formula; symmetry; system; experiment; method; remark; volume [Å³ per atom]
ordered Ge0.5Si0.5O2; C222_1, orthorhombic; -; -; DFT-PBE; -; 15.3
MnO2; I4_1/amd, tetragonal; -; MnO2 (P42/mnm): volume 9.26 Å³/atom (diffraction); DFT (LDA); not the ground state; 9.9
Ge3SSe2; P-3m1, trigonal; -; -; optB86b-vdW; -; 21.4
ordered HfS0.5Se1.5; P3m1, trigonal; -1% equibiaxial strain in (0001); -; PBE+D3(BJ); -; 23.3
ScCr6AlGe5; P-6m2, hexagonal; -; -; DFT-PBE; -; 14.1
CuInSe2; R3m, rhombohedral; -; CuInSe2 (I-42d): volume 24.24 Å³/atom (diffraction); PET-OMat-S (machine-learned potential); -; 25.3
MoFeNi2; Pmmm; -; -; MACE-MPA-0 (machine-learned potential); -; 12.3
Ge2Sb2Te5; Cm, monoclinic; uniaxial strain ∥ [010]: -2.4%; -; SevenNet-0 (machine-learned potential); -; 31.9
CsCl-type InSe; -; -; -; PET-MAD-S 1.6 (machine-learned potential); -; 23.3
AuCu3Sn4; P2/m; -; -; SevenNet-l3i5 (machine-learned potential); -; 20.4
Sc4CdPb; P-6m2, hexagonal; uniaxial strain ∥ [1-100]: +1%; -; DFT-PBEsol; -; 22.5
MnFePdNi5; Immm, orthorhombic; -1.2% equibiaxial strain in (010); -; MACE-MPA-0 (machine-learned potential); -; 11.8
ordered CdSe0.5Te0.5; R3m, rhombohedral; +1.5% equibiaxial strain in (0001); -; bond-order (force field); -; 31.2
Ge2Si; Imm2, orthorhombic; at 4 gigapascals; -; GFN1-xTB (tight binding); -; 22.4
AuPdSn2; P3m1, trigonal; -; -; DFT-PBEsol; -; 21.0
YB6; Pm-3m; -; -; DFT-PBE; -; 9.8
γ-P3N5; -; uniaxial strain ∥ [001]: -1.2%; unstrained P3N5 (Imm2): volume 9.25 Å³/atom (diffraction); optB88-vdW; -; 9.3
Ag4TeO5; P-1, triclinic; +2% equibiaxial strain in (010); -; DFT-PBEsol; -; 14.1
Hf2Zr2S3Se5; P3m1, trigonal; -; -; PBE+D3(BJ); -; 23.3
Zr6GaSn; P-6m2, hexagonal; -3% equibiaxial strain in (0001); -; PET-OMat-S (machine-learned potential); -; 20.8
WMoGeSi3; Cm, monoclinic; -; -; DFT-PBEsol; -; 13.7
CuAl7; C2/m; -2.4% biaxial strain in the (001) plane; -; DFT-r2SCAN; -; 14.9
Au2Al5; I4/mmm, tetragonal; at 8 gigapascals; -; TPSS; -; 15.4
ordered Ga0.75Al0.25N; Cm, monoclinic; +1% equibiaxial strain in (001); -; PET-OMat-S (machine-learned potential); -; 11.6